Zr<sub>2</sub>Se<sub>3</sub> [No. 12] | r2SCAN+rVV10 | net magnetization: 0.00 Bohr magnetons per atom
tricalcium aluminate [No. 167] | DFT-HSE06 | cell volume per atom: 13.7 Å³ per atom; vs measured: Ca3Al2O6 (Pm-3m): volume 13.43 Å³/atom (diffraction)
niobium indium carbide MAX phase [No. 194] | phonons alone in r2SCAN, at 300 K | electronic mean free path ℓ at room temperature from r²SCAN, with any spin–orbit coupling correction included: 6.5 nm | phonon-limited electrical resistivity at room temperature (r2SCAN, including any spin-orbit correction): 24.01 μΩ·cm
CdGa4As4S [R3m] | Boltzmann equation in r2SCAN | relative coherence contribution to the lattice thermal conductivity at room temperature (BTE, r2SCAN): 0.75 % | κ<sub>ph</sub> anisotropy ratio (max/min, 300 K, r2SCAN-BTE): 2.08 | minimum principal component of κ<sub>ph</sub>(300 K) from the BTE at the r²SCAN level: 9.34 W/m·K | average frequency-normalised phonon linewidth at room temperature (Boltzmann transport, r2SCAN): 0.68 % | average κ<sub>L</sub> (r2SCAN, 300 K): 16.05 W/m·K
Na<sub>13</sub>Cd<sub>3</sub> [No. 38], (031) slab | r2SCAN+rVV10 | γ<sub>surf</sub>: 0.32 J/m^2
TlIn2GaTe4 [I222] | DFT-HSE06 | electron complexity factor (HSE06): 1.5 | HSE06 electron effective mass along the lightest direction: 0.44 m_0 | HSE06 electron effective mass along the heaviest direction: 0.92 m_0 | min[E<sub>CB2</sub>(k) − E<sub>CB1</sub>(k)] for k near the CBM (HSE06): 0.81 eV | assured Fermi surface complexity factor for electrons from HSE06: 1.4 | assured electron DOS mass m<sub>de</sub> calculated with the HSE06 hybrid functional: 0.60 m_0
rhombohedral vanadium sesquioxide | DFT-r2SCAN | enthalpy of formation: -2.65 eV atom⁻¹; vs measured: formation enthalpy -296 kcal/mol (298 K)
Mg<sub>2</sub>RuGe [No. 194] | DFT-r2SCAN | r2SCAN resistivity of a square wire of width 8 nm at room temperature, including any spin-orbit correction: 39.9 μΩ·cm | electron Drude lifetime τ<sub>D</sub> at room temperature from r2SCAN, with spin–orbit correction if any: 5.2 fs | Ziman resistivity ρ<sub>e</sub>-ph at T = 77 K: 7.08 μΩ·cm | ħω_p (r2SCAN, incl. any SOC correction): 5.07 eV | (1/ρ)(dρ/dT) of the phonon-limited resistivity at room temperature in r2SCAN with any SOC correction: 0.351 % per K | resistivity anisotropy ρ<sub>max</sub>/ρ<sub>min</sub> (r2SCAN, with any spin-orbit correction): 1.80
ordered AgAlTe<sub>1.5</sub>Se<sub>0.5</sub> [No. 5] | HSEsol | cell volume per atom: 28.2 Å³ per atom
Mn<sub>3</sub>CoB<sub>4</sub> [No. 6] | DFT-r2SCAN | enthalpy of formation: -0.39 eV atom⁻¹
BaErAl<sub>3</sub>SiO<sub>3</sub>N<sub>4</sub> [No. 186] | r2SCANh | cell volume per atom: 12.4 Å³ per atom
Cu<sub>7</sub>Ag [No. 225] | DFT-r2SCAN | r2SCAN resistivity of a square wire of width 8 nm at room temperature, including any spin-orbit correction: 10.8 μΩ·cm | electron Drude lifetime τ<sub>D</sub> at room temperature from r2SCAN, with spin–orbit correction if any: 29.5 fs | r2SCAN Ziman electron-phonon resistivity at 77 K, SOC-corrected where applicable: 0.34 μΩ·cm | ħω_p (r2SCAN, incl. any SOC correction): 8.70 eV | (1/ρ)(dρ/dT) of the phonon-limited resistivity at room temperature in r2SCAN with any SOC correction: 0.360 % per K | resistivity anisotropy ρ<sub>max</sub>/ρ<sub>min</sub> (r2SCAN, with any spin-orbit correction): 1.00